| crystal | space group | system | method | remark | result | experiment |
|---|---|---|---|---|---|---|
| BaSrHf2O6 | P4/mmm | -1% uniaxial strain along [110] | PET-OMat-S (machine-learned potential) | doubtful: the cells may differ in a second way, such as a distortion that only some of them made, so their differences needn't come from the stated change | average volume per atom 14.4 Å³/atom | - |
| GeH | P42/mmc | - | DFT (PBEsol) | - | N(E) within ~0.2 eV of E_F 0.285 states/eV per atom; ⟨v_F⟩ 11.39 10⁵ m/s | - |
| ordered Sn0.5Si0.5O2 | Cmmm | +1.5% biaxial strain in the (010) plane | DFT (PBEsol) | - | static dielectric constant κ 13.6 | - |
| SnSi2CGe2 | P3m1 | - | rev-vdW-DF2 | - | average volume per atom 18.4 Å³/atom | - |
| Na3As-type Li3P | - | +2% biaxial strain in the (0001) plane | revPBE+D3(BJ) | - | lowest Γ-point phonon frequency excluding acoustic modes (imaginary reported as negative) 133.0 cm⁻¹ | - |
| NaNiO2 | Cmcm | no spin | DFT (PBEsol) | - | average volume per atom 9.9 Å³/atom | NaNiO2 (C2/m): volume 9.98 Å³/atom (diffraction) |
| Fe2GeS4 | Fd-3m | +0.8% biaxial strain in the (001) plane | DFT (PBEsol) | - | calculated density 4.624 g/cc; nearest-neighbor distance averaged over all atoms 2.265 Å; smallest first-neighbour distance of sulfur 2.244 Å; largest S–ligand distance in the first coordination shell 2.393 Å; out-of-plane strain ε_⊥ for the (001) orientation -0.761 % | - |
| LaYSc2O6 | R32 | - | vdW-DF-C09 | - | calculated direct band gap 3.926 eV | - |
| LiAg2Ge | Fm-3m | - | PW91 | - | average volume per atom 16.8 Å³/atom | volume 15.82 Å³/atom (diffraction) |
| SnGeBi4Te8 | - | isolated sheet | DFT (PBE) | - | CBM depth below vacuum 4.34 eV | - |
| Ti2TaMoSi4 | Pmm2 | - | PET-OMat-S (machine-learned potential) | - | average volume per atom 15.1 Å³/atom | - |
| Cs2SrSnCl6 | P4/mmm | - | DFT (PBE) | - | formation energy per atom -2.09 eV per atom | - |
| Ga2AlAs3 | Imm2 | +2% biaxial strain in the (001) plane | DFT (PBE) | - | calculated band gap 0.68 eV | - |
| Ge3Si5 | Amm2 | - | DFT (r2SCAN) | - | calculated direct band gap 0.764 eV | - |
| alpha-NaOH | - | +3% biaxial strain in the (001) plane | HSE06@PBE | - | calculated band gap 4.60 eV | - |
| Ta2VCN2 | Amm2 | - | DFT (LDA) | - | calculated density 11.72 g/cc; nearest-neighbor distance averaged over all atoms 1.982 Å; lattice constant a 2.860 Å; b-axis length 8.906 Å; lattice parameter c 5.037 Å; average nearest-neighbor distance at the 3-coordinate V site 1.905 Å | - |
| Mg2PtLi | P63/mmc | - | DFT (LDA) | - | N(E) within ~0.2 eV of E_F 0.394 states/eV per atom | - |
| MgZn3O4 | P3m1 | +4.5% uniaxial strain along [0001], other dimensions held | DFT (PBEsol) | - | nearest-neighbor distance averaged over all atoms 2.000 Å; smallest first-neighbour distance of oxygen 1.986 Å; largest O–ligand distance in the first coordination shell 2.030 Å | - |
| Mg2GeSiO6 | R3 | -1% biaxial strain in the (0001) plane | rigid-ion Morse (force field) | - | average volume per atom 9.4 Å³/atom | - |
| ZrScInC | P-6m2 | -1% biaxial strain in the (10-10) plane | DFT (r2SCAN) | - | lattice parameter c 14.96 Å; calculated density 5.998 g/cc; nearest-neighbor distance averaged over all atoms 2.502 Å; smallest first-neighbour distance of scandium 2.324 Å; largest Sc–ligand distance in the first coordination shell 2.345 Å; out-of-plane strain ε_⊥ for the (10-10) orientation 0.508 % | - |
| ordered Ta0.5Nb0.5Si | R-3m | at 12 GPa | DFT (PBEsol) | - | average volume per atom 15.6 Å³/atom | - |
| Li2Mg2CS | P4mm | - | PET-MAD-S 1.6 (machine-learned potential) | - | average volume per atom 16.0 Å³/atom | - |
| Eu3FeO | Pm-3m | -3% biaxial strain in the (110) plane, other dimensions held | DFT (PBEsol) | - | net magnetization 4.69 Bohr magnetons per atom | - |
| 3R-MoS2 | R3m | +1.5% biaxial strain in the (0001) plane, other dimensions held | SevenNet-l3i5+D3(BJ) (machine-learned potential) | - | strain energy per atom 6.581 meV/atom; avg. in-plane stress (+ = tension) 3.892 GPa | - |
| Sc2InN3 | Immm | +2.4% biaxial strain in the (001) plane, other dimensions held | PET-OMAD-S (machine-learned potential) | without LO-TO splitting | highest Γ-point phonon frequency 517 cm⁻¹ | - |
| Cd3ZnSe2Te2 | Cm | -2% uniaxial strain along [001] | Stillinger-Weber (force field) | - | average volume per atom 29.0 Å³/atom | - |
| Y2Co3Ga9 | Cmcm | - | DFT (PBE) | - | net magnetization 0.00 Bohr magnetons per atom | - |
| PbSnO2 | R3m | -3% biaxial strain in the (0001) plane | DFT (PBE) | - | lattice constant a 3.684 Å; lattice parameter c 18.83 Å; calculated density 8.058 g/cc; nearest-neighbor distance averaged over all atoms 2.226 Å; smallest first-neighbour distance of lead 2.398 Å; largest Pb–ligand distance in the first coordination shell 2.398 Å | - |
| MnNi2Sb | P4/mmm | P4/mmm order with 33% unlike pairs | DFT (LDA) | - | calculated density 9.182 g/cc; nearest-neighbor distance averaged over all atoms 2.507 Å | - |
| Na2Br3 | R-3c | - | DFT (PBE) | - | N(E) within ~0.2 eV of E_F 1.266 states/eV per atom | - |
| AgGa4 | P-6m2 | - | DFT (PBEsol) | - | calculated density 7.422 g/cc; nearest-neighbor distance averaged over all atoms 2.826 Å; lattice constant a 2.972 Å; lattice parameter c 22.62 Å; average nearest-neighbor distance at the 12-coordinate Ga site 2.912 Å | - |
| BaSrZr2O6 | Pmm2 | - | DFT (PBEsol) | - | lowest Γ-point phonon frequency excluding acoustic modes (imaginary reported as negative) 51.18 cm⁻¹; orientationally averaged electronic relative permittivity ε_r,∞ 4.760; mean long-wavelength refractive index 2.182 | - |